SevenNet-l3i5 (machine-learned potential) predicts that Ti3GaN2 (space group P63/mmc) has a ΔH_f of -1.45 eV atom⁻¹. HSE06 hybrid DFT predicts that Zn2Al (space group Cmmm) has a ΔH_f of 0.04 eV atom⁻¹. PBEsol+D3(BJ) gives Zn2SnSiSb2P2 (space group P1) a ΔH_f of -0.04 eV atom⁻¹. AM05 gives Ti2Ag (space group I4/mmm) a ΔH_f of -0.07 eV atom⁻¹. Experiment gives it a formation enthalpy of -6.901 kJ/mol (powder, direct synthesis calorimetry). vdW-DF gives rhombohedral IrCo3Si4 (space group No. 146) (remark: doubtful: it includes the strain energy of another functional's geometry) a ΔH_f of -0.32 eV atom⁻¹. r2SCAN meta-GGA predicts that hexagonal SrAl2As2 (space group No. 194) has a ΔH_f of -0.82 eV atom⁻¹. DFT (PBEsol) predicts that Pt2AlGe (space group Pmc21) has a ΔH_f of -0.75 eV atom⁻¹. HSE06 hybrid DFT gives trigonal Nb2WVC4 (space group No. 156) (remark: doubtful: it includes the strain energy of another functional's geometry) a ΔH_f of -0.16 eV atom⁻¹.